DFT results

Y2TaNbO8 (P2) by HSE06@PBE -> calculated widest DOS gap near the Fermi level EF 5.559 eV, calculated energy separation between the highest filled and lowest empty states 5.559 eV
HfZrO4 (I41/a), neutral Zr-on-Hf antisite, 24-atom cell by GGA-PBE -> calculated widest DOS gap near the Fermi level EF 4.227 eV, calculated energy separation between the highest filled and lowest empty states 4.227 eV
Li2O (Fm-3m), Na substituting for Li, 1 in 16 by HSE06@PBE -> calculated widest DOS gap near the Fermi level EF 6.584 eV, calculated energy separation between the highest filled and lowest empty states 6.584 eV [observed: undoped Li2O (Fm-3m): optical gap 6.6 eV (optical absorption)]
SiO2 (P1), Ga substituting for Si (site 1 of 4), 1 in 8 by GGA-PBE -> calculated widest DOS gap near the Fermi level EF 5.572 eV, calculated energy separation between the highest filled and lowest empty states 0.105 eV [observed: undoped SiO2 (quartz, P3121): band gap 9.0 eV (approximate)]